Relaxed structures from a DFT study of Co on Al's site in AlAs (F-43m)

They can include metastable forms and reference structures, such as a clean host or a free molecule. Learned potentials proposed many of the starting structures, and made any amorphous part.

A periodic cell (Al26As27Co, charge +1, net moment 1 μB), relaxed in DD-RSH-CAM:
54
Lattice="-8.5181 0 8.5181 0 8.5181 8.5181 -8.5181 8.5181 0" pbc="T T T"
Al -5.657 5.68 0.025
Al -2.857 0.053 2.846
Al -0.022 2.84 2.834
Al -5.681 2.854 2.837
Al -2.838 5.674 2.835
Al -8.496 5.678 2.863
Al -5.658 8.518 2.861
As -4.261 4.268 4.255
As -7.092 7.108 4.269
As -9.937 9.946 4.271
Al -5.674 0.053 5.661
Al -2.843 2.856 5.675
Al -11.348 5.692 5.689
Al -5.683 5.673 5.678
Al -0.034 5.69 5.657
Al -8.515 8.52 5.684
Al -5.688 11.358 5.686
As -7.112 4.258 7.092
As -9.933 7.109 7.103
As -4.274 7.114 7.083
As -12.764 9.945 7.099
As -7.108 9.948 7.102
As -9.938 12.789 7.096
Al -5.686 2.839 8.488
Al -8.521 5.677 8.515
Al -2.859 5.691 8.478
Al -11.352 8.52 8.521
Al -5.688 8.523 8.512
Al -8.518 11.371 8.518
As -9.942 4.256 9.926
As -12.767 7.108 9.944
As -7.112 7.112 9.924
As -9.934 9.948 9.928
As -4.274 9.951 9.927
As -12.786 12.778 9.943
As -7.1 12.79 9.936
As -15.572 9.945 9.984
As -9.983 15.571 9.994
Al -5.7 5.696 11.337
Al -8.524 8.523 11.348
Al -11.35 11.358 11.349
As -9.951 7.114 12.763
As -12.777 9.961 12.776
As -7.11 9.952 12.761
As -15.611 12.779 12.77
As -9.948 12.781 12.779
As -12.782 15.608 12.773
Al -11.367 8.536 14.187
Al -8.532 11.351 14.198
As -9.963 9.935 15.588
As -12.774 12.779 15.606
As -15.561 15.571 15.569
Co -8.523 8.526 17.031
Al -11.354 11.35 17.028

A periodic cell (Al26As27Co, charge -1, net moment 3 μB), relaxed in DD-RSH-CAM:
54
Lattice="-8.5181 0 8.5181 0 8.5181 8.5181 -8.5181 8.5181 0" pbc="T T T"
As -7.097 7.1 4.247
As -4.259 4.27 4.259
As -9.942 9.944 4.255
Al -5.684 5.687 5.683
Al -8.516 8.517 5.669
Al -11.354 11.361 5.681
As -7.096 4.257 7.096
As -9.939 7.103 7.097
As -4.248 7.1 7.096
As -12.78 9.944 7.093
As -7.098 9.943 7.099
As -9.939 12.792 7.096
Al -8.518 5.672 8.518
Al -11.366 8.517 8.52
Al -5.669 8.517 8.517
Al -14.203 11.349 8.539
Al -8.518 11.369 8.518
Al -11.356 14.199 8.546
Co -8.515 17.017 8.521
As -9.939 4.257 9.94
As -12.788 7.101 9.94
As -7.096 7.102 9.94
As -9.937 9.943 9.938
As -4.255 9.944 9.943
As -15.605 9.958 9.948
As -12.781 12.774 9.939
As -7.097 12.793 9.94
As -9.961 15.599 9.96
Al -14.204 8.55 11.35
Al -11.353 5.687 11.353
Al -8.519 8.517 11.368
Al -17.014 11.349 11.351
Al -11.362 11.36 11.365
Al -5.682 11.361 11.354
Al -14.192 14.19 11.363
Al -8.548 14.199 11.357
Al -11.354 17.013 11.355
As -9.94 7.099 12.788
As -12.775 9.939 12.779
As -7.094 9.944 12.782
As -15.615 12.774 12.773
As -9.937 12.773 12.783
As -12.776 15.617 12.778
Al -11.347 8.548 14.207
Al -8.54 11.348 14.206
Al -14.19 11.36 14.191
Al -17.007 14.199 14.198
Al -11.36 14.189 14.194
Al -14.199 17.013 14.2
As -9.946 9.955 15.609
As -12.771 12.773 15.617
As -15.593 15.599 15.594
Al -11.348 11.348 17.016
Al -14.197 14.199 17.007

A periodic cell (Al26As27Co, charge -2, net moment 2 μB), relaxed in DD-RSH-CAM:
54
Lattice="-8.5181 0 8.5181 0 8.5181 8.5181 -8.5181 8.5181 0" pbc="T T T"
As -7.099 7.093 4.242
As -9.942 9.94 4.245
As -4.257 4.261 4.259
Al -5.685 5.684 5.685
Al -8.515 8.514 5.663
Al -11.347 11.353 5.689
As -7.092 4.24 7.096
As -9.936 7.094 7.098
As -4.241 7.091 7.101
As -12.79 9.939 7.095
As -7.097 9.942 7.099
As -9.938 12.803 7.097
Co -8.539 0.088 8.5
Al -8.518 5.651 8.52
Al -11.372 8.513 8.521
Al -5.661 8.514 8.517
Al -8.516 11.38 8.519
Al -14.214 11.328 8.57
Al -11.323 14.227 8.581
As -9.941 4.238 9.946
As -12.795 7.094 9.938
As -7.097 7.094 9.938
As -15.621 9.92 9.932
As -9.937 9.942 9.939
As -4.245 9.938 9.946
As -12.775 12.777 9.932
As -7.096 12.803 9.941
As -9.898 15.657 9.902
Al -14.219 8.559 11.336
Al -16.982 11.327 11.34
Al -5.688 11.354 11.349
Al -8.577 14.229 11.325
Al -11.327 16.974 11.331
Al -11.349 5.686 11.35
Al -8.519 8.512 11.374
Al -11.368 11.361 11.374
Al -14.187 14.178 11.367
As -9.934 7.091 12.796
As -12.776 9.921 12.778
As -7.091 9.937 12.791
As -15.622 12.777 12.78
As -9.927 12.779 12.777
As -12.776 15.619 12.778
Al -11.338 8.553 14.215
Al -8.561 11.334 14.21
Al -14.18 11.361 14.186
Al -16.971 14.228 14.232
Al -11.364 14.177 14.19
Al -14.223 16.975 14.227
As -9.95 9.942 15.602
As -12.778 12.78 15.627
As -15.652 15.658 15.658
Al -11.344 11.334 16.992
Al -14.229 14.229 16.978

A periodic cell (Al26As27Co, charge -2, net moment 2 μB), relaxed in DD-RSH-CAM:
54
Lattice="-8.5181 0 8.5181 0 8.5181 8.5181 -8.5181 8.5181 0" pbc="T T T"
As -7.097 7.104 4.243
As -4.257 4.262 4.26
As -9.937 9.942 4.257
Al -11.354 5.671 5.683
Al -5.688 5.682 5.679
Al -8.511 8.511 5.674
Al -11.343 11.354 5.689
As -7.092 4.259 7.092
As -9.934 7.105 7.105
As -4.248 7.097 7.095
As -12.78 9.942 7.1
As -7.094 9.947 7.094
As -9.934 12.797 7.105
Co -8.52 0.006 8.516
Al -8.516 5.662 8.521
Al -11.358 8.511 8.527
Al -5.675 8.511 8.512
Al -14.211 11.347 8.543
Al -8.516 11.358 8.52
Al -11.343 14.202 8.547
As -9.942 4.257 9.947
As -12.79 7.1 9.94
As -7.097 7.106 9.934
As -9.939 9.946 9.944
As -4.256 9.943 9.94
As -12.779 12.778 9.932
As -7.101 12.8 9.932
As -9.946 15.606 9.95
As -15.603 9.959 9.951
Al -14.211 8.54 11.347
Al -17.009 11.347 11.349
Al -5.692 11.357 11.348
Al -8.545 14.201 11.349
Al -11.343 17.012 11.347
Al -11.35 5.683 11.355
Al -8.521 8.51 11.364
Al -11.358 11.356 11.366
Al -14.198 14.187 11.356
As -9.939 7.101 12.792
As -12.776 9.933 12.778
As -7.096 9.943 12.779
As -15.621 12.784 12.77
As -9.934 12.782 12.785
As -12.777 15.629 12.778
Al -11.343 8.537 14.208
Al -8.541 11.348 14.206
Al -14.197 11.356 14.188
Al -17.009 14.2 14.207
Al -14.21 17.012 14.209
As -9.953 9.961 15.6
As -12.774 12.777 15.62
As -15.608 15.607 15.605
Al -11.343 11.348 17.013
Al -14.21 14.202 17.007

A periodic cell (Al26As27Co, charge -4), relaxed in DD-RSH-CAM:
54
Lattice="-8.5181 0 8.5181 0 8.5181 8.5181 -8.5181 8.5181 0" pbc="T T T"
As -7.089 7.112 4.239
As -4.253 4.269 4.268
As -9.933 9.955 4.257
Al -11.341 5.671 5.686
Al -5.696 5.682 5.686
Al -8.503 8.512 5.664
Al -11.335 11.356 5.697
As -7.097 4.249 7.093
As -9.928 7.116 7.117
As -4.245 7.106 7.099
As -12.783 9.946 7.11
As -7.1 9.962 7.095
As -9.935 12.813 7.11
Co -8.518 0.094 8.511
Al -8.508 5.658 8.525
Al -11.348 8.515 8.54
Al -5.676 8.514 8.51
Al -8.51 11.375 8.525
Al -14.223 11.333 8.577
Al -11.323 14.223 8.578
As -7.093 7.117 9.934
As -15.604 9.916 9.934
As -4.239 9.943 9.941
As -12.767 12.781 9.942
As -7.088 12.812 9.942
As -9.898 15.672 9.886
As -9.919 4.249 9.962
As -12.775 7.104 9.955
As -9.921 9.959 9.956
Al -16.957 11.321 11.35
Al -8.566 14.243 11.322
Al -11.311 16.985 11.336
Al -11.324 5.68 11.371
Al -8.514 8.513 11.391
Al -14.211 8.566 11.354
Al -11.338 11.356 11.392
Al -5.687 11.356 11.355
Al -14.198 14.19 11.366
As -9.928 7.11 12.814
As -12.769 9.943 12.786
As -7.085 9.954 12.797
As -15.627 12.808 12.784
As -9.909 12.807 12.785
As -12.769 15.629 12.784
Al -11.327 8.563 14.216
Al -8.575 11.324 14.22
Al -14.199 11.358 14.181
Al -16.97 14.239 14.25
Al -14.225 16.984 14.235
As -9.941 9.929 15.628
As -12.771 12.782 15.63
As -15.634 15.668 15.684
Al -11.316 11.337 16.998
Al -14.214 14.222 16.994

A periodic cell (Al26As27Co, net moment 4 μB), relaxed in DD-RSH-CAM with forces of up to 0.13 eV/Å left:
54
Lattice="-8.5181 0 8.5181 0 8.5181 8.5181 -8.5181 8.5181 0" pbc="T T T"
Co -8.515 8.515 0.005
Al -0.006 2.835 2.839
Al -8.513 5.689 2.836
Al -5.657 8.513 2.855
As -4.259 4.265 4.258
As -7.103 7.11 4.264
As -9.939 9.938 4.256
Al -2.837 2.839 5.676
Al -5.684 5.681 5.677
Al -8.521 8.522 5.687
Al -2.844 8.522 5.677
Al -5.676 11.36 5.682
As -7.1 4.258 7.094
As -9.939 7.092 7.099
As -4.272 7.108 7.097
As -12.776 9.939 7.093
As -7.098 9.948 7.1
As -9.939 12.785 7.098
Al -5.682 2.829 8.504
Al -14.196 5.691 8.52
Al -8.518 5.669 8.519
Al -2.838 5.694 8.504
Al -11.351 8.521 8.515
Al -5.684 8.523 8.523
Al -2.832 11.344 8.513
Al -8.517 11.365 8.519
As -9.941 4.258 9.937
As -12.766 7.104 9.935
As -7.098 7.093 9.937
As -9.937 9.947 9.937
As -4.259 9.946 9.939
As -12.771 12.777 9.927
As -7.095 12.787 9.936
As -15.566 9.954 9.993
As -9.972 15.611 9.973
Al -11.352 5.681 11.359
Al -8.513 8.522 11.352
Al -11.355 11.358 11.358
Al -5.683 11.358 11.359
Al -14.202 14.182 11.353
Al -11.376 17.027 11.369
As -9.935 7.111 12.773
As -12.773 9.942 12.781
As -7.098 9.94 12.782
As -15.625 12.781 12.788
As -9.928 12.779 12.769
As -12.777 15.597 12.776
Al -8.524 5.695 14.203
Al -8.524 11.346 14.202
Al -11.354 14.179 14.2
Al -14.184 17.021 14.183
As -9.969 9.944 15.583
As -12.781 12.777 15.629
As -15.583 15.614 15.592

A periodic cell (Al26As27Co, net moment 2 μB), relaxed in DD-RSH-CAM:
54
Lattice="-8.5181 0 8.5181 0 8.5181 8.5181 -8.5181 8.5181 0" pbc="T T T"
Al -5.667 5.674 0.006
Al -2.827 0.042 2.826
Al -5.678 2.835 2.844
Al -8.511 5.671 2.853
As -4.26 4.257 4.258
As -7.098 7.107 4.26
As -9.921 9.948 4.257
Al -5.692 0.038 5.692
Al -2.842 2.836 5.675
Al -11.351 5.678 5.685
Al -5.677 5.687 5.676
Al -8.516 8.518 5.683
As -7.092 4.261 7.093
As -9.934 7.097 7.102
As -4.261 7.106 7.098
As -12.779 9.947 7.115
As -7.093 9.947 7.094
As -9.942 12.769 7.095
Al -8.518 5.667 8.518
Al -2.851 5.673 8.511
Co -17.032 8.518 8.52
Al -11.354 8.518 8.52
Al -5.681 8.519 8.516
Al -14.216 11.358 8.546
Al -8.518 11.357 8.518
As -9.943 4.262 9.944
As -12.774 7.106 9.939
As -7.102 7.097 9.933
As -15.613 9.93 9.947
As -9.942 9.946 9.942
As -4.258 9.95 9.921
As -12.783 12.776 9.938
As -7.095 12.769 9.94
As -9.963 15.554 9.965
Al -17.007 11.362 11.34
Al -11.358 5.688 11.362
Al -5.682 5.682 11.351
Al -14.201 8.543 11.353
Al -8.52 8.518 11.354
Al -11.363 11.364 11.365
As -9.936 7.108 12.778
As -12.776 9.935 12.777
As -7.117 9.946 12.78
As -15.612 12.777 12.771
As -9.936 12.777 12.784
As -12.775 15.62 12.778
Al -8.52 5.671 14.183
Al -11.352 8.543 14.203
Al -14.186 11.365 14.192
Al -8.545 11.358 14.217
As -9.941 9.928 15.611
As -12.769 12.779 15.62
As -15.596 15.555 15.592
Al -11.335 11.357 17.01

A periodic cell (Al26As27Co, charge +1, net moment 3 μB), relaxed in DD-RSH-CAM:
54
Lattice="-8.5181 0 8.5181 0 8.5181 8.5181 -8.5181 8.5181 0" pbc="T T T"
Al -5.671 5.673 0.008
Co -8.515 8.519 0.003
Al -2.819 0.037 2.82
Al -5.679 2.838 2.84
Al -8.509 5.671 2.85
As -4.259 4.248 4.259
As -7.096 7.097 4.256
As -9.923 9.942 4.253
Al -5.699 0.036 5.698
Al -8.543 2.847 5.701
Al -2.839 2.838 5.678
Al -11.356 5.692 5.682
Al -5.678 5.69 5.678
Al -0.007 5.672 5.669
Al -8.514 8.526 5.676
As -7.098 4.259 7.099
As -9.938 7.101 7.1
As -4.256 7.096 7.094
As -12.784 9.943 7.112
As -7.089 9.938 7.091
As -9.939 12.76 7.098
Al -11.333 2.845 8.494
Al -5.7 2.846 8.543
Al -8.517 5.689 8.519
Al -2.847 5.674 8.509
Al -11.363 8.525 8.522
Al -5.673 8.525 8.514
Al -8.518 11.353 8.518
As -9.937 4.259 9.938
As -12.781 7.096 9.941
As -7.097 7.101 9.937
As -9.946 9.938 9.945
As -4.253 9.944 9.924
As -12.785 12.774 9.936
As -7.098 12.759 9.937
As -15.607 9.932 9.951
As -9.958 15.546 9.962
Al -8.492 2.848 11.339
Al -11.358 5.69 11.359
Al -5.678 5.693 11.356
Al -8.522 8.525 11.36
Al -14.202 8.551 11.353
Al -11.365 11.372 11.367
As -9.94 7.097 12.78
As -12.776 9.928 12.779
As -7.114 9.942 12.782
As -15.615 12.774 12.769
As -9.936 12.774 12.787
As -12.776 15.631 12.778
Al -11.349 8.551 14.204
Al -14.186 11.372 14.191
As -9.943 9.93 15.607
As -12.767 12.773 15.62
As -15.596 15.546 15.593

A periodic cell (Al26As27Co, charge +2), relaxed in r2SCAN:
54
Lattice="-8.5181 0 8.5181 0 8.5181 8.5181 -8.5181 8.5181 0" pbc="T T T"
Al -5.661 5.675 0.045
Al -2.831 2.834 0.057
Al -0.057 2.838 2.835
Al -5.679 2.861 2.843
Al -2.848 5.687 2.849
Al -5.683 8.495 2.836
Al -2.856 0.063 2.857
Al -8.477 5.678 2.855
As -4.258 4.267 4.259
As -7.102 7.112 4.268
As -9.937 9.938 4.282
Al -5.662 0.061 5.66
Al -8.467 2.836 5.687
Al -2.841 2.861 5.679
Al -11.341 5.675 5.694
Al -5.671 5.687 5.668
Al -0.042 5.677 5.662
Al -8.515 8.519 5.698
Al -2.833 8.498 5.685
Al -5.679 11.345 5.684
As -7.103 4.283 7.099
As -9.936 7.103 7.098
As -4.271 7.114 7.099
As -12.755 9.935 7.1
As -7.098 9.944 7.099
As -9.928 12.776 7.106
Al -5.685 2.84 8.457
Al -8.521 5.697 8.52
Al -2.855 5.679 8.469
Al -11.338 8.516 8.522
Al -5.696 8.521 8.517
Al -8.515 11.347 8.52
Co -8.511 16.973 8.521
As -15.731 9.841 9.822
As -9.937 4.279 9.938
As -12.767 7.112 9.937
As -7.099 7.103 9.935
As -9.937 9.945 9.936
As -4.28 9.939 9.938
As -12.784 12.765 9.946
As -7.105 12.778 9.932
As -9.879 15.698 9.877
Al -5.694 5.68 11.344
Al -8.52 8.518 11.338
Al -11.351 11.346 11.356
As -9.936 7.113 12.768
As -12.777 9.945 12.776
As -7.102 9.938 12.758
As -15.607 12.762 12.77
As -9.942 12.765 12.785
As -12.774 15.59 12.778
As -12.766 12.762 15.611
As -9.818 9.833 15.739
As -15.673 15.694 15.674
